{"formula": "ordered Ta₀.₃₇₅Nb₀.₆₂₅", "sg": "Im-3m, #229", "xc": "HSE06 hybrid DFT", "V/N [A^3/atom]": 18.0}
{"formula": "Mn4FeRu3Ni4Ga4", "sg": "P-43m", "xc": "DFT-LDA", "V/N [A^3/atom]": 11.8}
{"formula": "Ta₂CSe₂", "sg": "C2/m, #12", "xc": "HSE06+D3(BJ)", "V/N [A^3/atom]": 16.2}
{"formula": "AlAg", "sg": "P4/mmm, #123", "experiment": "AlAg (R-3m): volume 17.18 Å³/atom (diffraction)", "xc": "DFT (PBEsol)", "V/N [A^3/atom]": 16.4}
{"formula": "SnAu₂SrS₄", "sg": "I222, #23", "xc": "PET-OMat-S (machine-learned potential)", "V/N [A^3/atom]": 26.9}
{"formula": "ordered Ba₀.₅Sr₀.₅Ag₄Zn", "sg": "P-6m2, #187", "xc": "DFT (PBEsol)", "V/N [A^3/atom]": 20.8}
{"formula": "ZrAg₃Se₄", "sg": "Fmm2, #42", "xc": "HSE06 hybrid DFT", "V/N [A^3/atom]": 27.8}
{"formula": "Mo₂V", "sg": "P2₁/m, #11", "xc": "DFT (PBEsol)", "V/N [A^3/atom]": 14.5}